Calculated properties

| crystal | symmetry | system | functional | remark | result | experiment |
|---|---|---|---|---|---|---|
| Mg₅Y | R32 | neutral missing yttrium atom, 24-atom cell, Mg-rich | PBEsol | - | defect formation energy 0.85 eV | - |
| CaCu2Si | P63/mmc | (10-10) surface, 10.5 Å film | PBEsol | - | work function 3.51 eV | - |
| CoGa₂ | I4/mmm | (100) surface plane, 7.9 Å film | HSE06 | - | work function 4.50 eV | - |
| Sr₃ScCrO₆ | R-3c | - | PBEsol+U | not the ground state | largest spin moment on one atom 2.439 μB | - |
| SnSSe | Pmc2₁ | - | rev-vdW-DF2 | - | volume 24.7 Å³ per atom | - |
| nadorite (PbSbO₂Cl) | - | - | PBE0 | - | volume 19.0 Å³ per atom | volume = 18.69 Å³/atom (diffraction) |
| SnSb₂Te₄ | R-3m | iridium-for-tin substitution, 1 in 4 | r²SCAN+rVV10 | - | lattice constant a 4.321 Å; lattice constant c 41.12 Å; mean distance from the doped site to its 6 nearest neighbours 2.730 Å; change in volume per atom -2.830 % | - |
| chalcopyrite-type ZnSnSb₂ | - | - | HSE06 | - | calculated widest gap near the Fermi level 0.459 eV; calculated gap between filled and empty levels 0.459 eV | band gap = 0.4 eV (chalcopyrite, 298 K) |
| La2Zn2In | P4/mbm | neutral In vacancy, 30-atom cell, from the pure elements | WC | doubtful: it includes the strain energy of another functional's geometry | defect formation energy 2.58 eV | - |
| WTiC₂ | Pmm2 | zirconium-for-titanium substitution, 1 in 8 | r²SCAN+SOC | - | density of states within about 0.4 eV of the Fermi level 0.657 states/eV per atom | - |
| TiV₃Rh₄ | I4/mmm | - | r2SCAN | - | density of states within about 0.4 eV of the Fermi level 1.131 states/eV per atom | - |
| YRh2Ga2 | P4/nmm | (100) surface, 4.2 Å film | HISS | - | calculated band gap 0.00 eV | - |